ZrAu$_{3}$ (space group Pmmn), -1.5% (010) biaxial strain | PBEsol | density of states within about 0.2 eV of the Fermi level: 0.476 states/eV per atom | energy relative to the unstrained cell: 5.206 meV/atom | mean in-plane stress, positive in tension: -2.995 GPa
FeAl (space group Pm-3m), -1% uniaxial strain along [110] | r2SCAN+SOC | density of states within about 0.2 eV of the Fermi level: 1.048 states/eV per atom | largest spin moment on one atom: 0.877 μB | largest orbital moment on one atom, in size: 0.046 μB [expt.: unstrained FeAl (Pm-3m): ordered moment 0 μB (for Fe)]
FeRu4In5 (space group P4/mmm), at 10 GPa | PBEsol | density of states within about 0.2 eV of the Fermi level: 1.081 states/eV per atom | spin polarisation near the Fermi level: -26.60 % | largest spin moment on one atom: 1.938 μB
HCl (hydrogen chloride) (space group Fm-3m), at p = 1.5 GPa | TASK | density of states within about 0.2 eV of the Fermi level: 0.258 states/eV per atom | mean Fermi velocity: 2.973 10⁵ m/s
U$_{2}$NiZnSn$_{2}$ (space group P-6m2), +3% (0001) biaxial strain | WC | density of states within about 0.2 eV of the Fermi level: 1.301 states/eV per atom | spin polarisation near the Fermi level: 28.28 % | largest spin moment on one atom: 2.085 μB
Mg$_{2}$SnHg$_{2}$S$_{5}$ (space group R3m), at p = 4 GPa | r2SCAN | density of states within about 0.2 eV of the Fermi level: 0.142 states/eV per atom
SrPdNiBiSb (space group P4/nmm) | LDA (VWN) | density of states within about 0.2 eV of the Fermi level: 0.536 states/eV per atom
Sc2IrAgAl4 (space group Amm2, #38), -1% biaxial strain in the (010) plane | TM | density of states within about 0.2 eV of the Fermi level: 0.450 states/eV per atom
Fe$_{4}$PtPdNi$_{2}$ (space group Cmmm), at p = 10 GPa | HSE03 | density of states within about 0.2 eV of the Fermi level: 0.440 states/eV per atom | spin polarisation near the Fermi level: -55.81 % | largest spin moment on one atom: 3.246 μB
AuNiS2 (space group C2/c) | PBEsol | density of states within about 0.2 eV of the Fermi level: 0.475 states/eV per atom
MnFe$_{4}$Co$_{4}$Ni (space group P4mm), keeping the MnFe$_{4}$Pt$_{4}$Ni lattice | PBEsol | density of states within about 0.2 eV of the Fermi level: 1.177 states/eV per atom | spin polarisation near the Fermi level: -66.56 % | largest spin moment on one atom: 3.524 μB
EuMnAlIn2 (space group P4/mmm) | HSE06 | density of states within about 0.2 eV of the Fermi level: 0.326 states/eV per atom | spin polarisation near the Fermi level: 9.79 % | largest spin moment on one atom: 6.954 μB
Fe$_{3}$As (space group Pm-3n) | LDA | density of states within about 0.2 eV of the Fermi level: 0.674 states/eV per atom | spin polarisation near the Fermi level: -32.01 % | largest spin moment on one atom: 2.193 μB
MnS (manganous sulfide) (space group P4$_{2}$/mnm) | LDA (remark: not the ground state) | density of states within about 0.2 eV of the Fermi level: 0.752 states/eV per atom | spin polarisation near the Fermi level: -35.82 % | largest spin moment on one atom: 4.016 μB [expt.: MnS (α, Fm-3m): ordered moment 5 μB (for Mn, low temperature, neutron diffraction)]
CoSn$_{2}$ (cobalt distannide) (space group I4/mcm) | r2SCAN+rVV10 | density of states within about 0.2 eV of the Fermi level: 0.453 states/eV per atom
LuZn$_{4}$ (space group I4/mmm) | r2SCAN+rVV10 | density of states within about 0.2 eV of the Fermi level: 0.224 states/eV per atom